DFT results

crystal  symmetry  case  method  remark  atomic volume [Å3/atom]  observed
NaLiMn2O4  Pmm2  -  PBEsol  -  10.1  -
Sc₂InGa₃N₆  Pm  (001) plane strained biaxially by +1%  PET-OMAD-S (machine-learned potential)  -  10.7  -
manganese gallium nitride  P4/mmm  (001) plane strained biaxially by +1.5%  PBEsol  not the ground state  10.7  unstrained Mn3GaN (Pm-3m): volume = 11.85 Å³/atom (diffraction)
AlGaNAs  P1  Cm order with 67% unlike pairs  PBEsol  -  16.3  -
LiRhAl₂  Fm3̄m  -  PBE  -  13.9  volume = 13.35 Å³/atom (diffraction)
Zr3TiSe8  P-43m  -  MACE-MPA-0 (machine-learned potential)  -  23.8  -
ZrPtSe2Te2  P2/m  -  PBE+D3(BJ)  -  24.5  -
lithium gallium selenide  R3m  -  revPBE+D3(BJ)  -  22.2  LiGaSe2 (Pna21): volume = 22.98 Å³/atom (diffraction)
CaCo2CO  Fmmm  at 8 GPa  PBE  -  13.0  -
Ru2Al9  P21/c  at 6 GPa  PBE  -  15.6  -
HZO  P4̄m2  -  LDA  -  10.7  -
YScN₂  P4/mmm  +1.6% uniaxial deformation along [110]  optB86b-vdW  -  13.2  -
SrCaTi₂O₆  Imm2  -  SevenNet-0 (machine-learned potential)  -  11.9  -
CuNi₃In₂  P6̄m2  -  PBEsol  -  15.4  -
Ti₂PtPdSi₄  Pm  (100) plane strained biaxially by -3.6%  TPSS  -  15.1  -
InAl2Sb3  P1  +3% uniaxial strain along [001]  r2SCAN  -  31.7  -